{"formula": "zinc-blende CdTe", "sg": "F-43m", "case": "(110) surface, 16.1 Å film", "xc": "PBE0@PBE", "computed band gap [eV]": 2.57, "lab value": "bulk CdTe (F-43m): band gap 1.47 eV (300 K)"}
{"formula": "zirconium cobalt hydride (ZrCoH3)", "sg": "Cmcm", "case": "(100) slab, t_film = 5.3 Å", "xc": "r²SCAN+rVV10", "remark": "doubtful", "E_surf [J/m²]": 2.07}
{"formula": "In3Al3AsP2Bi3", "sg": "Cm", "xc": "r²SCAN+rVV10", "Hill shear modulus [GPa]": 26.86, "Hill-averaged Young's modulus [GPa]": 69.25, "max. Γ phonon freq. (computed cell) [cm-1]": 408.1, "excess enthalpy over a mechanical mixture of R3m InAlAsBi and R3m InAlPBi [meV per atom]": -0.277, "Poisson's ratio (Voigt–Reuss–Hill average)": 0.289, "longitudinal wave velocity of the polycrystalline aggregate [km s⁻¹]": 3.985}
{"formula": "ordered Mg0.75Zn0.25O", "sg": "C2/m", "xc": "GGA-PBE", "length of lattice vector a [Å]": 10.01, "unit-cell parameter b [Å]": 3.022, "c lattice constant [Å]": 5.228, "crystal density [g/cc]": 4.314, "mean nearest-neighbour distance [Å]": 2.126, "cell angle beta (conventional cell) [deg]": 100.1}
{"formula": "Ga2AlAs3", "sg": "Imm2", "xc": "PBE0@PBE", "computed lowest direct bandgap [eV]": 2.041}
{"formula": "ordered SnS1.5Te0.5", "sg": "P3m1", "case": "antimony substitutional on tellurium, 1 out of 4", "xc": "PBE+D3(BJ)", "density of electronic states g(E) within roughly 0.4 eV on either side of the Fermi level [states/eV per atom]": 0.270}
{"formula": "TiSi3O8", "sg": "Cmmm", "case": "neutral oxygen vacancy (site 3 of 3), 24-atom supercell, elemental reference states", "xc": "r²SCAN+rVV10", "remark": "doubtful: it includes the strain energy of another functional's geometry", "E_form [eV]": 6.75}
{"formula": "RbBF4", "sg": "Cmcm", "case": "neutral F vacancy (site 2 of 2), 36-atom cell", "xc": "HSE06@PBE", "computed widest DOS gap near the Fermi level E_F [eV]": 6.206, "computed occupied-unoccupied gap [eV]": 2.801, "net magnetic moment of the simulation cell (spin only) [μ_B]": 1, "maximum local spin moment [μ_B]": 0.128}
{"formula": "Ga2BP3", "sg": "Pm", "case": "indium substitutional on gallium (site 4 of 4), 1 out of 8", "xc": "GGA-PBE", "substitution energy [eV]": 1.17}
{"formula": "Ga2AlP2As", "sg": "P3m1", "xc": "r²SCAN", "computed widest DOS gap near the Fermi level E_F [eV]": 1.632, "computed occupied-unoccupied gap [eV]": 1.632}
{"formula": "HCu2PO5", "sg": "Pnnm", "xc": "GGA-PBE", "E_f [eV/atom]": -1.28, "lab value": "formation enthalpy -1384 kJ/mol (powder, 298.15 K, acid-solution calorimetry in 5 N HCl)"}
{"formula": "Fe-Co-Ni compound Fe2CoNi", "sg": "P4/mmm", "xc": "GGA-PBE", "density of electronic states g(E) within roughly 0.2 eV on either side of the Fermi level [states/eV per atom]": 0.998, "average Fermi velocity [10⁵ m/s]": 3.101, "spin polarization near E_F [%]": -61.25, "maximum local spin moment [μ_B]": 2.600}
{"formula": "Au3Ag2", "sg": "Immm", "case": "(001) surface, 21.5 Å film", "xc": "GGA-PBEsol", "density of electronic states g(E) within roughly 0.2 eV on either side of the Fermi level [states/eV per atom]": 0.271}
{"formula": "HfSnSe2S2", "case": "2D sheet", "xc": "SCAN", "remark": "doubtful: it includes the strain energy of another functional's geometry", "alloy formation energy referenced to the corresponding HfSnSe4 and HfSnS4 sheets [meV per atom]": 4.388}
{"formula": "Ir-Co-Cu-Al compound IrCoCuAl3", "sg": "P4mm", "xc": "r²SCAN", "length of lattice vector a [Å]": 2.926, "c lattice constant [Å]": 8.836}
{"formula": "In6TeS2Se3", "case": "2D sheet", "xc": "revPBE", "remark": "doubtful: it includes the strain energy of another functional's geometry", "alloy formation energy referenced to the corresponding In2TeSe and In2SSe sheets [meV per atom]": -8.333}